Computed values

r²SCAN+D3(BJ) predicts that the (110) surface of Cs2MoTlF6 in Fm-3m (10.1 Å film) has a largest spin moment on one atom of 1.694 μB.
PBEsol+U predicts that Ni2SiO4 in Fd-3m has a largest spin moment on one atom of 1.749 μB. As measured, Ni2SiO4 (Pnma) has an ordered moment of 2.03 μB (for Ni, 2 K, neutron powder diffraction).
r2SCAN gives Ni1 Si1 V1 in F-43m, cubic a largest spin moment on one atom of 0.910 μB.
PBEsol gives N on the O site in alpha-quartz GeO2 (5.56% N) (remark: doubtful) a largest spin moment on one atom of 0.308 μB.
rev-vdW-DF2 predicts that a two-dimensional structure of CdCl2-type NiCl2 (2 layers) has a largest spin moment on one atom of 1.423 μB.
LDA gives orthorhombic CrVO4 in Cmcm a largest spin moment on one atom of 2.560 μB. When it is measured, the ordered moment is 2.1 μB (powder, for Cr, 4.2 K, low-resolution neutron diffraction).
LDA predicts that a (100) slab of Ni1 Ru1 (about 8 Å thick ({111} on the underlying cubic axes), with Co for the outermost Ni) (remark: doubtful) has a largest spin moment on one atom of 1.190 μB.
PBE predicts that N on the O site (site 2 of 2) in ordered Ge0.5Si0.5O2 in C2221, orthorhombic (1 in 16) (remark: doubtful) has a largest spin moment on one atom of 0.564 μB.
r2SCAN predicts that the (0 1 0) face of Co1 F4 Li1 in P21/c, monoclinic (9.6 Å film) (remark: not the ground state) has a largest spin moment on one atom of 3.052 μB.
PBEsol gives a two-dimensional structure of Br6 Cr1 Ti1 a largest spin moment on one atom of 2.934 μB.
r2SCAN predicts that Sn on the Ga site (site 2 of 2) in Al1 Ga2 O6 Sc1 in R3, rhombohedral (1 in 8) has a largest spin moment on one atom of 0.313 μB.
PBE predicts that Se on the Br site in ordered CsCl0.5Br0.5 in R-3m, rhombohedral (1 in 7) (remark: doubtful) has a largest spin moment on one atom of 0.802 μB.
PBEsol predicts that rock-salt SmO has a largest spin moment on one atom of 5.479 μB.
RPBE predicts that O on the N site in gamma-Li3BN2 (1 in 8) has a largest spin moment on one atom of 0.054 μB.
PBEsol predicts that a neutral Ga-on-Se antisite in a sheet of GaSe (36-atom cell) has a largest spin moment on one atom of 0.128 μB.
PBE predicts that a neutral H interstitial in Fe in I4/mmm, tetragonal (32-atom cell) (remark: doubtful) has a largest spin moment on one atom of 1.712 μB.
r2SCAN gives the (1 0 0) face of Ca1 Mn1 O3 in Pnma, orthorhombic (10.7 Å film) (remark: not the ground state) a largest spin moment on one atom of 2.834 μB.
PBEsol predicts that the (1 1 0) face of Fe2 Pd1 Pt1 in Pmmm, orthorhombic (4.3 Å film) (remark: doubtful: differences from other cells or methods may come from unequal k-meshes, smearings or other settings) has a largest spin moment on one atom of 3.008 μB.
HSE06 predicts that a (10-10) slab of Cr1 Ge1 Te2 (about 11 Å thick (on the ordered crystal's own axes)) has a largest spin moment on one atom of 3.880 μB.
HSE03 predicts that a sheet of NiP2SnSe6 in C2 (2 layers) has a largest spin moment on one atom of 1.455 μB.
HSEsol predicts that Zr on the Gd site in Gd1 O1 in F-43m, cubic (1 in 16) has a largest spin moment on one atom of 6.985 μB.
LDA gives Pb on the Al site in ordered In0.5Al0.5N in R3m, rhombohedral (1 in 7) a largest spin moment on one atom of 0.102 μB.
PBEsol predicts that a neutral Cs-site vacancy in cubic Cs2SnBr6 (36-atom cell) has a largest spin moment on one atom of 0.033 μB.
PBEsol predicts that Cl2 Cr1 H12 I1 N4 in C2/m, monoclinic has a largest spin moment on one atom of 2.842 μB.